First-principles data

BaCaMg [I4mm]
functional: r²SCAN
mean atomic volume: 42.5 Å3/atom

Zn₂Mg₆Ba [P2/m]
functional: vdW-DF-cx
mean atomic volume: 25.2 Å3/atom

Ir₃YP [I4mm]
functional: r²SCAN
mean atomic volume: 16.6 Å3/atom

NiHfGe [Pnma]
functional: PBEsol
mean atomic volume: 14.9 Å3/atom

Ta₂Te₃ [C2/m]
functional: r2SCAN+rVV10
mean atomic volume: 26.5 Å3/atom
observed: volume = 25.83 Å³/atom (diffraction)

GaV₃N [Cmcm]
functional: r²SCAN
mean atomic volume: 11.8 Å3/atom

cadmium selenide [P3₂21]
functional: r²SCAN
mean atomic volume: 25.3 Å3/atom
observed: CdSe (P63mc): volume = 28.05 Å³/atom (diffraction)

CrScCl₆ [P-31c]
functional: r2SCAN+U+rVV10
mean atomic volume: 24.0 Å3/atom

cadmium metastannate [Pnma]
functional: r2SCAN+rVV10
mean atomic volume: 12.0 Å3/atom

NbMnLaSrO₆ [P2₁]
functional: r²SCAN
mean atomic volume: 13.2 Å3/atom

Sc4Pd2In5 [Pbam], no spin
functional: r²SCAN
mean atomic volume: 21.2 Å3/atom

ScSbS3 [P21/m]
functional: HSE06
mean atomic volume: 25.2 Å3/atom

Nb₂La₃N₆ [I4/mmm]
functional: optB86b-vdW
mean atomic volume: 15.1 Å3/atom
observed: volume = 15.17 Å³/atom (155 K, diffraction)

Ca₂Ge₃O₈ [C2/m]
functional: HSE06
mean atomic volume: 11.6 Å3/atom

ErMn2Si2 [I4/mmm]
functional: r²SCAN
mean atomic volume: 15.5 Å3/atom

B2 FeRh [Pm-3m]
functional: r²SCAN
mean atomic volume: 13.4 Å3/atom
observed: volume = 13.41 Å³/atom (diffraction)

β-HgS [F-43m]
functional: HSE06
mean atomic volume: 26.0 Å3/atom
observed: volume = 25.05 Å³/atom (diffraction)

InZnSr₃ [P2₁/m]
functional: r²SCAN
mean atomic volume: 37.6 Å3/atom

Al₂PN [P-3m1]
functional: r²SCAN
mean atomic volume: 15.8 Å3/atom

RhSn [P213]
functional: r²SCAN
mean atomic volume: 17.1 Å3/atom
observed: volume = 16.92 Å³/atom (diffraction)

Sn₂Ag₂Sr [I4/mmm]
functional: r2SCAN+rVV10
mean atomic volume: 25.2 Å3/atom
observed: volume = 25.58 Å³/atom (diffraction)

GaCo₂Fe₈ [C2/m]
functional: r²SCAN
mean atomic volume: 11.8 Å3/atom

zinc rhodium oxide spinel
functional: r2SCAN+rVV10
mean atomic volume: 10.9 Å3/atom
observed: volume = 11.12 Å³/atom (diffraction)

Sc₂HgO₄ [Fd-3m]
functional: r2SCANh
mean atomic volume: 13.2 Å3/atom

strontium aluminate [C2]
functional: r2SCAN+rVV10
mean atomic volume: 13.6 Å3/atom
observed: SrAl2O4 (P21): volume = 13.71 Å³/atom (diffraction)

ZrSnB₂O₆ [R-3]
functional: HSE06
mean atomic volume: 12.2 Å3/atom

InRuLa₃ [Ama2], without spin polarization
functional: r²SCAN
mean atomic volume: 31.9 Å3/atom

Ca3Al2O6 [R-3]
functional: r2SCAN+rVV10
mean atomic volume: 13.5 Å3/atom
observed: Ca3Al2O6 (Pm-3m): volume = 13.43 Å³/atom (diffraction)

tetraarsenic pentasulfide [P2₁/m]
functional: r2SCAN+rVV10
mean atomic volume: 25.2 Å3/atom
observed: volume = 25.16 Å³/atom (diffraction)

Cu2In2Te3S [C2]
functional: r2SCAN+rVV10
mean atomic volume: 27.4 Å3/atom

Al₂CuLi₅ [R-3m]
functional: r²SCAN
mean atomic volume: 15.3 Å3/atom

MnP-type zirconium monotelluride
functional: r2SCAN+rVV10
mean atomic volume: 24.5 Å3/atom
observed: volume = 24.20 Å³/atom (293 K, diffraction)